Simulation summary

crystal	space group	system	experiment	method	remark	result
SnSi5Ge6	Pm	+0.8% uniaxial strain along [100]	-	LDA	doubtful: the gap is so narrow that the bands may be inverted	hole mass (harmonic mean over directions) 0.121 m_e
BeSnO2	I-42d	-	-	mBJ	-	hole mass (harmonic mean over directions) 0.614 m_e
Ni3Pd	Fm-3m	at 2.5 GPa	-	MEAM (force field)	-	volume 12 Å³/atom
MgZn2O3	P3m1	P3m1 order with 17% unlike pairs	MgZn2O3 (alloy, P63mc): band gap 3.99 eV (film, optical transmission)	PBE+D3	-	computed band gap 1.2 eV
Mg2Sc	P63/mmc	on the lattice of Mg2Y	-	GGA-PBEsol	-	mean distance to the nearest neighbour 3.297 Å; mean distance from the Sc site to its 12 nearest neighbours 3.305 Å
InVO4	I41/a	-	InVO4 (Cmcm): volume 13.53 Å³/atom (diffraction)	MACE-MPA-0 (machine-learned potential)	-	volume 11 Å³/atom
CsPbCl3	Pnma	-	CsPbCl3 (Pm-3m): volume 35.22 Å³/atom (diffraction)	MACE-MPA-0+D3(BJ) (machine-learned potential)	-	volume 33 Å³/atom
TiZrSe4	Imma	-	-	r²SCAN	-	density 5.107 g/cm³; mean distance to the nearest neighbour 2.599 Å; lattice constant a 7.341 Å; lattice constant b 7.631 Å; lattice constant c 10.56 Å; mean distance from the Zr site to its 6 nearest neighbours 2.683 Å
Sn3SSe2	P-3m1	at 3 GPa	-	LDA	-	volume 24 Å³/atom
PbVGe2	P3m1	on the lattice of PbSiGe2	-	GGA-PBE	-	net magnetic moment 0.1 μB/atom
Bi2TaNb3Ge4Sb2	I4mm	-	-	GGA-PBEsol	-	lattice constant a 5.290 Å; lattice constant c 16.54 Å; density 10.13 g/cm³; mean distance to the nearest neighbour 2.756 Å
Ru2CoNi	P2/m	-	-	r²SCAN	-	density of states within about 0.2 eV of the Fermi level 1.128 states/eV per atom; mean Fermi velocity 3.920 10⁵ m/s; spin polarisation near the Fermi level -6.52 %; largest spin moment on one atom 1.760 μB
BeHgZn6S8	P3m1	-	-	GGA-PBEsol	-	density 4.617 g/cm³; mean distance to the nearest neighbour 2.289 Å; lattice constant a 3.779 Å; lattice constant c 24.97 Å; mean distance from the Be site to its 4 nearest neighbours 2.209 Å
Sr3Zr2SnO9	P4/mmm	at 4 GPa	-	r²SCAN	-	computed smallest direct gap 4.272 eV
GaTaC2	P63mc	on the lattice of GaVC2	-	GGA-PBE	-	mean electron effective mass 0.55 m_e
PbBi2Te4	-	2D form	-	GGA-PBEsol	-	lattice constant a 4.392 Å; mean distance to the nearest neighbour 3.107 Å; height between the outermost atoms 11.26 Å